Computed values

We ran SevenNet-0 (machine-learned potential) on ordered Ge0.5Si0.5O2 (Cmmm) and found that its volume is 9 Å³/atom. When NbWTe4 (Cm) is calculated with PBE+D3(BJ), the volume is 25 Å³/atom. When SrCaPt2Cd (Imm2) is calculated with SevenNet-0 (machine-learned potential), the volume is 24 Å³/atom. When L12 Cu3Au (Pm-3m) is calculated with PET-OMAD-S (machine-learned potential), the volume is 13 Å³/atom. In experiments on Cu3Au (Pm-3m), the volume is 13.08 Å³/atom (diffraction). We ran RPBE on zinc-blende gallium arsenide (F-43m) and found that its volume is 25 Å³/atom. As measured, it has a volume of 22.59 Å³/atom (diffraction). We ran PET-OMat-S (machine-learned potential) on LaCoAl4 (Pmma) and found that its volume is 18 Å³/atom. Measurements on LaCoAl4 (Pmma) find a volume of 18.40 Å³/atom (diffraction). We ran DFT-PBEsol on Ni3Ti-type HfPd3 and found that its volume is 15 Å³/atom. When HfPd3 (P63/mmc) is measured, the volume is 15.57 Å³/atom (diffraction). When orthorhombic lead(II) oxide is calculated with MACE-MPA-0+D3(BJ) (machine-learned potential), the volume is 19 Å³/atom. When it is measured, the volume is 19.30 Å³/atom (diffraction). When molybdenum trioxide (P4/nmm) is calculated with DFT-PBEsol, the volume is 14 Å³/atom. In experiments on MoO3 (Pnma), the volume is 12.69 Å³/atom (diffraction). We ran DFT-r2SCAN on rock-salt lithium bromide and found that its volume is 21 Å³/atom. Experimentally, it has a volume of 20.81 Å³/atom (diffraction). When A-type gadolinium oxide is calculated with DFT-PBEsol, the volume is 14 Å³/atom. In the lab, Gd2O3 (Ia-3) shows a volume of 15.70 Å³/atom (diffraction). We ran DFT-PBEsol on CdZn4S5 (R3m) and found that its volume is 20 Å³/atom. When Cd2TiSnO6 (R3) is calculated with SevenNet-l3i5 (machine-learned potential), the volume is 13 Å³/atom. We ran DFT-PBEsol on K4HgP2 (R-3m) and found that its volume is 35 Å³/atom. As measured, it has a volume of 35.78 Å³/atom (diffraction). We ran MACE-MPA-0 (machine-learned potential) on Pt4Si3Ge (Pm) and found that its volume is 16 Å³/atom. When ScIn3N4 (Pm-3m) is calculated with PET-OMAD-S (machine-learned potential), the volume is 12 Å³/atom. We ran DFT-PBEsol on PtIr3Ge2Si2 (Pm) and found that its volume is 15 Å³/atom. When CsRbPdBrCl5 (Imm2) is calculated with DFT-PBEsol, the volume is 28 Å³/atom. We ran PET-MAD-S 1.6 (machine-learned potential) on Cd4HgSTe4 (Imm2) and found that its volume is 33 Å³/atom. When TiSi2O6 (C2) is calculated with WC, the volume is 14 Å³/atom. When Na2MgSe2 (P-4m2) is calculated with DFT-PBEsol, the volume is 28 Å³/atom. When Hg6MgZnS6Se2 (Cm) is calculated with DFT-PBEsol, the volume is 25 Å³/atom. When barium iron tantalate (P4/mmm) is calculated with DFT-r2SCAN (remark: not the ground state), the volume is 13 Å³/atom. When ordered Ta0.75Nb0.25P (C2) is calculated with DFT-PBE, the volume is 16 Å³/atom.